{"formula": "trigonal LaPtSn", "sg": "P31m, trigonal", "xc": "MGGAC", "mean density of states in a window of roughly ±0.4 eV centred on EF [states/eV per atom]": 0.351}
{"formula": "(110)-oriented tetragonal MnMoTa2 surface", "sg": "P4/mmm, tetragonal", "case": "4.4 Å slab", "xc": "HSEsol", "mean density of states in a window of roughly ±0.2 eV centred on EF [states/eV per atom]": 0.681, "spin polarisation near the Fermi level [%]": -42.11, "maximum site-projected spin moment [μ_B]": 3.768}
{"formula": "Ga2Al5P7", "sg": "Imm2", "case": "Si substituting for Ga, 1 in 4", "xc": "DFT-HSE06", "calculated largest gap near EF [eV]": 1.806, "calculated energy separation between the highest filled and lowest empty states [eV]": 0.000}
{"formula": "Au3In2Sb", "sg": "Cmcm", "case": "(010) surface, 7.4 Å film", "xc": "HSEsol", "calculated electronic band gap [eV]": 0.00}
{"formula": "tetragonal Pb3Se2SnTe2", "sg": "P4mm, tetragonal", "case": "neutral vacancy on the tellurium sublattice (V_Te) (next to 6 Pb), 32-atom supercell, elemental reference states", "xc": "r²SCAN+rVV10", "ΔEf [eV]": 2.17}
{"formula": "gamma-indium monoselenide", "sg": "R3m, rhombohedral", "case": "lithium substituting for selenium (Li_Se) (site 1 of 2), 1 out of 14", "xc": "SevenNet-l3i5 (machine-learned potential)", "remark": "doubtful: it includes the strain energy of another functional's geometry", "ΔE_sub [eV]": 0.86}
{"formula": "(110)-oriented tetragonal Pd4Pt5Rh surface", "sg": "P4/mmm, tetragonal", "case": "3.9 Å slab", "xc": "DFT-HSE06", "calculated electronic band gap [eV]": 0.00}
{"formula": "TaSn2PtSe8", "sg": "Pm", "case": "sheet, 1 layer", "xc": "r²SCAN+rVV10", "WF [eV]": 5.32}
{"formula": "(110)-oriented cubic GaMgNiRu surface", "sg": "F-43m, cubic", "case": "8.4 Å slab", "xc": "DFT-HSE06", "remark": "doubtful: it includes the strain energy of another functional's geometry", "E_surf [J/m^2]": 1.79}
{"formula": "WMoS4", "sg": "Cmm2", "case": "sheet, 4 layers", "xc": "HSEsol", "calculated electronic band gap [eV]": 1.57, "experiment": "WMoS4 (alloy, P63/mmc): band gap 2.2 eV (1 layer, 300 K, scanning tunnelling spectroscopy)"}
{"formula": "SnTa5", "case": "film with its surfaces parallel to the (010) planes, roughly 14 Å in thickness, a {110} face of the cubic parent, outermost tantalum substituted with tungsten", "xc": "DFT-PBEsol", "WF [eV]": 5.07}
{"formula": "BaSrBi", "sg": "P4/nmm", "xc": "DFT (LDA)", "mean density of states in a window of roughly ±0.4 eV centred on EF [states/eV per atom]": 0.965}
{"formula": "monoclinic As2GaIn5Sb4", "sg": "C2, monoclinic", "xc": "DFT-PBEsol", "isotropic shear modulus μ (Hill approximation) [GPa]": 23.27, "isotropic Young's modulus in the Voigt–Reuss–Hill (VRH) scheme [GPa]": 60.03, "Poisson's ratio (Hill)": 0.290, "empirical Vickers hardness estimate [GPa]": 3.514, "aggregate compressional wave velocity VP [km s⁻¹]": 3.726, "speed of sound (shear waves, polycrystal) [km s⁻¹]": 2.028}
{"formula": "beta-magnesium molybdate", "case": "indium substituting for magnesium (In_Mg) (site 1 of 2), 1 out of 4", "xc": "TASK", "M_tot per cell [μ_B]": 1, "maximum site-projected spin moment [μ_B]": 0.385}
{"formula": "trigonal Se10Sn2TaTi2", "sg": "P3m1, trigonal", "case": "neutral antisite selenium on the tin sublattice (Se_Sn) (site 2 of 2), 45-atom supercell, elemental reference states", "xc": "HSE06+D3(BJ)", "remark": "doubtful: it includes the strain energy of another functional's geometry", "ΔEf [eV]": 1.95}
{"formula": "monoclinic Se6TiVZr", "sg": "Cm, monoclinic", "xc": "PBEsol+DMFT", "max. long-lived d moment (PM state) [μ_B]": 1.128, "largest instantaneous d-shell magnetic moment [μ_B]": 2.028, "quasiparticle mass enhancement factor m*/mb": 1.810}
{"formula": "monoclinic ordered PbSnSTe0.75Se0.25", "sg": "Cm, monoclinic", "xc": "PET-OMat-S (machine-learned potential)", "isotropic shear modulus μ (Hill approximation) [GPa]": 14.72, "isotropic Young's modulus in the Voigt–Reuss–Hill (VRH) scheme [GPa]": 37.83, "Γ-point frequency of the computational cell's topmost phonon branch [cm-1]": 211.5, "Poisson's ratio (Hill)": 0.285, "aggregate compressional wave velocity VP [km s⁻¹]": 2.715, "speed of sound (shear waves, polycrystal) [km s⁻¹]": 1.489}
{"formula": "Ti2Co3Al2", "sg": "R3m", "case": "(11-20) surface, 4.1 Å film", "xc": "DFT-PBEsol", "net magnetic moment μ [μB/atom]": 0.27}
{"formula": "Nb3VGa2C2", "sg": "P3m1", "case": "(11-20) surface, 4.6 Å film", "xc": "r²SCAN+D3(BJ)", "mean density of states in a window of roughly ±0.2 eV centred on EF [states/eV per atom]": 0.495}
{"formula": "HgSbP", "sg": "P3m1", "case": "S substituting for P, 1 in 24", "xc": "DFT-r2SCAN", "ΔE_sub [eV]": -0.20}
{"formula": "rhombohedral C3Ta3W", "sg": "R3m, rhombohedral", "xc": "MACE-MPA-0 (machine-learned potential)", "minimum optical phonon frequency ω_min at the Γ point (imaginary modes negative) [cm-1]": 53.59}
{"formula": "In3As2Sb", "sg": "Cmc21", "xc": "r²SCAN+D3(BJ)", "atomic volume [A^3/atom]": 30.2}
{"formula": "monoclinic Cu2HgS3SeSi", "sg": "Cm, monoclinic", "xc": "HSE12s+SOC", "calculated minimum direct band gap [eV]": 1.647, "direction-averaged hole mass mh (harmonic mean) [m_0]": 0.416}
{"formula": "RuPt5Pd4", "sg": "P4/mmm", "xc": "DFT-PBEsol", "minimum optical phonon frequency ω_min at the Γ point (imaginary modes negative) [cm-1]": 36.27}